First-principles data

According to WC, LuInGa2O6 (Cm) (remark: doubtful: it includes the strain energy of another functional's geometry) has an enthalpy of formation of -2.19 eV per atom. At the PBE0@PBE level, WO2Cl2 (Pmc21) shows a computed lowest direct bandgap of 3.969 eV. In experiments on WO2Cl2 (Cc), the band gap is 2.8 eV (UV-vis diffuse reflectance). According to EAM (force field), W3Re (P2/m) has a shear modulus (VRH average) of 206.8 GPa, a polycrystalline Young's modulus (Hill) of 537.0 GPa, a Poisson's ratio (Hill) of 0.298, a polycrystalline longitudinal sound velocity of 5.954 km/s, an aggregate shear-wave velocity VS of 3.194 km/s and a ΘD (elastic) of 429.6 K. Experimentally, W0.75Re0.25 (alloy, A2 (bcc), Im-3m) has a Debye temperature of 351 K (calorimetric, low-temperature limit). At the GGA-PBEsol level, InMo3 (Fm-3m) shows a density of 10.20 g/cm³, an average nearest-neighbor distance of 2.771 Å, an a-axis length of 6.400 Å and a ⟨dNN⟩ (Mo site, 8-fold coordination) of 2.771 Å. At the GGA-PBEsol level, WTiO4 (Cmmm) ((100) in-plane biaxial strain of -1%) shows a computed E_gap of 0.00 eV. According to SevenNet-l3i5 (machine-learned potential), Li2NF (P-6m2) (under 5 GPa pressure) (remark: doubtful: it relaxed to a cell whose proportions differ from the given one's by over 8%) has an atomic volume of 8.9 Å³ per atom. According to GGA-PBE, Ag6STeCl2 (C2) has a ⟨dNN⟩ (Cl site, 4-fold coordination) of 2.770 Å. According to PET-MAD-S 1.6 (machine-learned potential), WMo3N4 (Fmm2) (-0.8% uniaxial strain along [010]) has an atomic volume of 10.1 Å³ per atom. According to revPBE, Zn2SSe (Amm2) (remark: doubtful: it includes the strain energy of another functional's geometry) has an enthalpy of formation of -0.42 eV per atom. At the vdW-DF-cx level, AlF3 (Pm-3m) ((001) in-plane biaxial strain of -2%) shows an atomic volume of 11.6 Å³ per atom. Experimentally, unstrained AlF3 (R-3c) has a volume of 10.92 Å³/atom (diffraction). According to GFN1-xTB (tight binding), Al5P4As (I-4) has a lowest optical-branch frequency at the BZ center (negative for an imaginary mode) of 115.1 cm^-1. According to GGA-PBE, ABW-type CsAlSiO4 (under +1.2% shear between [010] and [001]) has a computed E_gap of 4.75 eV. According to GGA-PBE, La3NbO7 (Cmcm) has a mh* (harmonic average over directions) of 2.218 m₀. At the revTPSS level, CdSiO3 (Pmn21) (at 2 GPa) shows a computed lowest direct bandgap of 1.960 eV. When CdSiO3 (P21/c) at ambient pressure is measured, the band gap is 5.1 eV (powder, 10 K, synchrotron UV-VUV luminescence excitation edge). According to DFT-LDA, GaS (P63mc) (remark: doubtful: it includes the strain energy of another functional's geometry) has an enthalpy of formation of -0.76 eV per atom. Measurements on GaS (P63/mmc) find a formation enthalpy of -209.2 kJ/mol (298 K). According to CHGNet 0.3.0 (machine-learned potential), AlGaB4N6 (Pm) has an atomic volume of 7.5 Å³ per atom. According to GGA-PBE, Sc4In3N7 (C2/m) has an enthalpy of formation of -0.90 eV per atom. According to WC, InScN2 (P3m1) (remark: doubtful) has a mh* (harmonic average over directions) of 0.584 m₀. According to DFT-LDA, a sheet of In6Se5S (+1.2% biaxial strain in its plane) has an E_vac − E_CBM of 4.71 eV. At the EAM (force field) level, Co2AgAl (P-6m2) shows an atomic volume of 14.0 Å³ per atom. At the rSCAN level, K3MoF6 (Fm-3m) (under 15 GPa pressure) shows a net magnetic moment μ of 0.30 μ_B/atom. According to GGA-PBEsol, MnAuNiIn (F-43m) (under +2.25% shear between [110] and [001]) has an average nearest-neighbor distance of 2.670 Å, a d_min(In–first shell) of 2.695 Å and a distance from In to its farthest first-shell neighbor of 2.725 Å. According to PET-MAD-S 1.6 (machine-learned potential), TiMoRu2 (P4/mmm) has a bulk modulus B of 193 GPa. At the GGA-PBEsol level, SnSi3 (P3m1) shows an a-axis length of 4.015 Å, a lattice constant c of 6.671 Å, a density of 3.618 g/cm³, an average nearest-neighbor distance of 2.418 Å, a d_min(Sn–first shell) of 2.524 Å and a distance from Sn to its farthest first-shell neighbor of 2.596 Å.